{"compound": "CdNa2Ge2Se6", "space_group": "Cc", "method": "DFT (PBEsol)", "formation energy [eV/atom]": -0.6}
{"compound": "chalcopyrite silver aluminium diselenide", "space_group": "I-42d", "experiment": "volume = 23.83 Å³/atom (diffraction)", "method": "DFT (r2SCAN)", "volume [Å³/atom]": 25}
{"compound": "rutile-type osmium(IV) oxide", "method": "r2SCAN0", "computed band gap [eV]": 1.8}
{"compound": "zinc selenite", "space_group": "Pbca", "experiment": "ZnSeO3 (phase not stated): formation enthalpy = -155.9 kcal/mol (298 K)", "method": "hybrid DFT (HSE06)", "formation energy [eV/atom]": -1.1}
{"compound": "NaSi3BO8", "space_group": "P-1", "experiment": "bulk modulus = 68.7 GPa (triclinic feldspar, B ordered in T1o, high-pressure powder X-ray diffraction)", "method": "B3LYP, Reuss's bound, as under hydrostatic pressure", "bulk modulus [GPa]": 66}
{"compound": "In4P6S18", "space_group": "P2_1/c", "system": "geometry: r2SCAN-rVV10", "method": "CAM-B3LYP", "computed least direct gap [eV]": 5.33}
{"compound": "TiNiSb", "space_group": "F-43m", "method": "HSEsol", "spin moment of Ti [μB]": 0.67}
{"compound": "cubic double perovskite barium zinc tungstate", "method": "r2SCANh", "formation energy [eV/atom]": -2.7}